{"compound": "monoclinic hafnium zirconium nitride (HfZr₂N₃)", "space_group": "C2/m, No. 12", "method": "SevenNet-0 (machine-learned potential)", "bulk modulus [GPa]": 268}
{"compound": "AlSb", "space_group": "F-43m", "method": "PBE+D3(BJ)", "bulk modulus [GPa]": 56, "experimental value": "bulk modulus 58 GPa (zincblende)"}
{"compound": "hexagonal CaCdAsCl", "space_group": "P6̄m2, No. 187", "method": "DFT (PBEsol)", "bulk modulus [GPa]": 42}
{"compound": "tetragonal barium lead zirconium oxide (BaPbZr₂O₆)", "space_group": "P4/mmm, No. 123", "method": "MACE-MPA-0 (machine-learned potential)", "bulk modulus [GPa]": 156}
{"compound": "CsRbPtCl3Br3", "space_group": "R3m", "method": "PET-MAD-S 1.6 (machine-learned potential)", "bulk modulus [GPa]": 12}
{"compound": "AgBiAsI", "space_group": "Pmc21", "method": "PET-OMAD-S (machine-learned potential)", "remark": "doubtful: it relaxed to a cell whose proportions differ from the given one's by over 8%", "bulk modulus [GPa]": 27}
{"compound": "fcc Ir", "space_group": "Fm-3m", "method": "DFT (PBE)", "bulk modulus [GPa]": 350, "experimental value": "bulk modulus 358 GPa (298 K)"}
{"compound": "tetragonal yttrium scandium nitride (YSc₂N₃)", "space_group": "I4/mmm, No. 139", "method": "PET-MAD-S 1.6 (machine-learned potential)", "bulk modulus [GPa]": 167}
{"compound": "zinc blende ZnS", "space_group": "F-43m", "method": "PET-MAD-S 1.6+D3(BJ) (machine-learned potential)", "bulk modulus [GPa]": 78, "experimental value": "bulk modulus 76.9 GPa (zincblende, experimental value quoted from literature)"}
{"compound": "orthorhombic Ru₄Rh₂CoCuAl₈", "space_group": "Cmmm, No. 65", "method": "SevenNet-l3i5 (machine-learned potential)", "bulk modulus [GPa]": 189}
{"compound": "tetragonal potassium lithium manganese sulfide (KLiMnS₂)", "space_group": "I4̄m2, No. 119", "method": "DFT (PBEsol)", "remark": "not the ground state", "bulk modulus [GPa]": 30}
{"compound": "KCuH2O2", "space_group": "Pm", "method": "SevenNet-0 (machine-learned potential)", "bulk modulus [GPa]": 22}
{"compound": "hexagonal Ba₂Ag₂PAs", "space_group": "P6̄m2, No. 187", "method": "DFT (PBEsol)", "bulk modulus [GPa]": 56}
{"compound": "tetragonal Nb₂ZrCN₂", "space_group": "I4/mmm, No. 139", "method": "PET-OMat-S (machine-learned potential)", "bulk modulus [GPa]": 254}
{"compound": "rhombohedral Ta₃CP₂", "space_group": "R32, No. 155", "method": "DFT (PBEsol)", "bulk modulus [GPa]": 234}
{"compound": "Sc5GaN6", "space_group": "C2/m", "method": "PET-MAD-S 1.6 (machine-learned potential)", "bulk modulus [GPa]": 205}
{"compound": "hcp Ru", "space_group": "P6₃/mmc, No. 194", "method": "EAM (force field)", "bulk modulus [GPa]": 458, "experimental value": "bulk modulus 320.8 GPa (298 K, isothermal)"}
{"compound": "trigonal GaAlAsSb", "space_group": "P3m1, No. 156", "method": "DFT (PBEsol)", "bulk modulus [GPa]": 61}
{"compound": "L12 PdAu3", "space_group": "Pm-3m", "method": "DFT (PBEsol)", "bulk modulus [GPa]": 180}
{"compound": "orthorhombic ordered InTe₀.₅S₀.₅", "space_group": "Fdd2, No. 43", "method": "PET-MAD-S 1.6 (machine-learned potential)", "bulk modulus [GPa]": 25}
{"compound": "trigonal barium zirconium tin oxide (Ba₃ZrSn₂O₉)", "space_group": "P3̄m1, No. 164", "method": "MACE-MPA-0 (machine-learned potential)", "bulk modulus [GPa]": 136}
{"compound": "cubic sodium bismuth selenide (Na₃BiSe₄)", "space_group": "I4̄3m, No. 217", "method": "r2SCAN meta-GGA", "bulk modulus [GPa]": 22}
{"compound": "trigonal ordered HgSe₀.₅Te₀.₅", "space_group": "P3m1, No. 156", "system": "keeping the Cd₂SeTe lattice", "method": "DFT (PBEsol)", "bulk modulus [GPa]": 50}
{"compound": "FePtNi", "space_group": "P3m1", "method": "EAM (force field)", "bulk modulus [GPa]": 170}